First-principles data

HfZrGeP (space group R3m) by DFT-PBEsol => volume 19 Å³/atom
WAlO4 (space group C2/m), +2% biaxial strain in the (001) plane by PET-OMAD-S+D3(BJ) (machine-learned potential) => volume 10 Å³/atom [lab value: unstrained WAlO4 (C2/m): volume = 9.78 Å³/atom (diffraction)]